DFT results

tetragonal LaY2Co2B2O3 [I4/mmm], +1% biaxial strain in the (001) plane, other dimensions held by PBEsol → D(E) averaged from about 0.2 eV below to about 0.2 eV above EF 0.354 states/eV per atom, strain energy 2.935 meV atom⁻¹, direction-averaged in-plane stress σip (positive for tension) 3.978 GPa
Fe3Co4Mn3 [P3m1], on the lattice of Fe3Co4Pd3 by HSEsol → D(E) averaged from about 0.2 eV below to about 0.2 eV above EF 0.306 states/eV per atom, spin polarization around the Fermi energy -22.31 %, highest spin moment of any atom 3.952 Bohr magnetons
WReSeS3, 2D sheet, +1% uniaxial strain along a shortest lattice vector by PBEsol → D(E) averaged from about 0.2 eV below to about 0.2 eV above EF 0.476 states/eV per atom, strain energy 0.817 meV atom⁻¹, uniaxial stress (tension positive) 0.995 N/m
Zr2Ta2Ge3 [C2/m] by LDA → D(E) averaged from about 0.2 eV below to about 0.2 eV above EF 0.431 states/eV per atom
Ti4VIn3 [I4/mmm], +3% uniaxial strain along [100] by HSE06 → D(E) averaged from about 0.2 eV below to about 0.2 eV above EF 0.313 states/eV per atom, strain energy 5.001 meV atom⁻¹, uniaxial normal stress (compression negative) 3.252 GPa
gamma-titanium monoaluminide, +2.25% uniaxial strain along [110] by r2SCAN → D(E) averaged from about 0.2 eV below to about 0.2 eV above EF 0.822 states/eV per atom, mean Fermi speed 3.982 10⁵ m/s, strain energy 3.443 meV atom⁻¹, uniaxial normal stress (compression negative) 3.277 GPa
NiAs-type zirconium monotelluride [P63/mmc] by SCAN → D(E) averaged from about 0.2 eV below to about 0.2 eV above EF 0.313 states/eV per atom, energy per atom referenced to the P-6m2 structure 75.58 meV atom⁻¹
monoclinic Mo2As3 [C2/m], +1% uniaxial strain along [001] by r2SCAN → D(E) averaged from about 0.2 eV below to about 0.2 eV above EF 0.365 states/eV per atom, strain energy 0.690 meV atom⁻¹, uniaxial normal stress (compression negative) 1.485 GPa
hexagonal PtSn, +2.4% shear strain between [11-20] and [1-100] by MS-PBEl → D(E) averaged from about 0.2 eV below to about 0.2 eV above EF 0.350 states/eV per atom, mean Fermi speed 10.08 10⁵ m/s, strain energy 0.372 meV atom⁻¹, σ_shear 0.504 GPa
Co3CuNi4 [Cm] by HISS → D(E) averaged from about 0.2 eV below to about 0.2 eV above EF 0.225 states/eV per atom, spin polarization around the Fermi energy -15.85 %, highest spin moment of any atom 2.219 Bohr magnetons
tetragonal USbTe [P4/nmm] by LDA (VWN) → D(E) averaged from about 0.2 eV below to about 0.2 eV above EF 2.770 states/eV per atom, spin polarization around the Fermi energy 90.24 %, highest spin moment of any atom 2.288 Bohr magnetons; vs measured: ordered moment 1.93 μB (tetragonal P4/nmm, single crystal, for U, magnetization)
Co3Al4 [I4/mmm] by AM05 → D(E) averaged from about 0.2 eV below to about 0.2 eV above EF 0.870 states/eV per atom, spin polarization around the Fermi energy -46.61 %, highest spin moment of any atom 1.162 Bohr magnetons